Simulation summary

Ni$_6$CoSb (P-6m2, #187) by HSE06 hybrid DFT -> net magnetic moment 0.69 μB per atom
SrSnN$_2$ (I-42d, #122) by DFT (PBEsol) -> hole mass (harmonic mean over directions) 0.599 m_e, highest zone-centre vibration of the computed cell 652.5 cm⁻¹
Tl$_2$SBr$_3$Cl$_3$ (Fmm2, #42) by optPBE-vdW -> highest zone-centre vibration of the computed cell 302.0 cm⁻¹
Pd$_5$Cu (P4/mmm, #123) by OFR2 -> volume 14.1 Å³ per atom
NaH2N (Pmmn) by r2SCAN meta-GGA -> mean electronic relative permittivity 2.691, long-wavelength refractive index (mean over directions) 1.640
Zr3NiO (Cmcm), -1% biaxial strain in the (001) plane by optB88-vdW -> calculated band gap 0.00 eV
Hf$_2$NiGa (P4/mmm, #123) by DFT (PBEsol) -> formation energy -0.41 eV per atom
PdSnBi$_2$ (Cmmm, #65), at the lattice parameters of PdSnSb$_2$ by r2SCAN meta-GGA -> lowest optical phonon at the zone centre (negative if imaginary) 43.23 cm⁻¹
W$_3$Mn (Cmmm, #65) by HISS (remark: doubtful) -> volume 15.7 Å³ per atom
AlNbO$_4$ (I4$_1$md, #109) by AM05 -> calculated smallest direct gap 2.023 eV
Al$_2$O$_3$ (Cmc2$_1$, #36), biaxial ε$_∥$ = +2%, (001) plane by DFT (PBEsol) -> calculated smallest direct gap 4.014 eV [experiment: unstrained Al2O3 (hR10, R-3c): band gap = 8.7 eV (ceramic, >99% purity)]
LiTiPdIn (F-43m, #216) by SevenNet-l3i5 (machine-learned potential) -> formation energy -0.48 eV per atom
ordered Mg$_{0.4}$Cd$_{0.6}$O (Imm2, #44) by r2SCAN meta-GGA -> formation energy -1.82 eV per atom
Cd$_3$In (Pm-3m, #221) by r²SCAN+SOC -> density of states within about 0.2 eV of the Fermi level 0.315 states/eV per atom, mean Fermi velocity 14.17 10⁵ m/s
Mg5Se2Te3 (I-4m2) by r2SCAN meta-GGA -> lowest optical phonon at the zone centre (negative if imaginary) 42.52 cm⁻¹, mean electronic relative permittivity 4.738, long-wavelength refractive index (mean over directions) 2.177, birefringence (extraordinary less ordinary index) 0.003
alpha-BeSO$_4$, pressure: 1.5 GPa by DFT (PBEsol) -> change in volume -4.583 %
Li (Im-3m, #229), under uniaxial strain of -2.4% in the [001] direction by OFR2 -> density of states within about 0.2 eV of the Fermi level 0.470 states/eV per atom, mean Fermi velocity 8.477 10⁵ m/s, Drude plasma energy (mean over directions) 6.841 eV, Drude plasma energy (in the basal plane) 6.828 eV, Drude plasma energy (along c) 6.868 eV, resistivity times mean free path, ρλ (mean over directions) 9.201 10⁻¹⁶ Ω m² [experiment: unstrained Li (Im-3m): plasma energy = 6.4 eV (Drude fit to optical data), plasma energy = 6.4 eV (by fitting optical data)]
B2 NiMn (Pm-3m, #221) by r2SCAN meta-GGA -> volume 12.5 Å³ per atom [experiment: volume = 13.23 Å³/atom (diffraction)]
KMgAgTe2 (I-4m2) by PET-OMat-S (machine-learned potential) -> elastic constant C44 2.39 GPa, Poisson's ratio (Hill average) 0.355, longitudinal speed of sound in a polycrystal 2.513 km/s, transverse speed of sound in a polycrystal 1.192 km/s, elastic Debye temperature 126.1 K
Zr$_6$PtPd (Pm-3, #200) by MACE-MPA-0 (machine-learned potential) -> bulk modulus 132 GPa
MgB2GeO6 (R-3) by TASK -> hole mass (harmonic mean over directions) 1.475 m_e
Li$_2$InGaTe$_4$ (I-4, #82) by DFT (PBEsol) -> volume 30.8 Å³ per atom
inverse spinel Mg$_2$TiO$_4$ (Imma, #74) by SCAN+rVV10 -> energy relative to the Fd-3m structure 20.43 meV/atom
InB$_3$N$_4$ (P-43m, #215) by r2SCAN meta-GGA -> mean lattice thermal conductivity at 300 K 9.860 W/(m K), mean lattice thermal conductivity at 300 K with a single isotope of each element 9.928 W/(m K)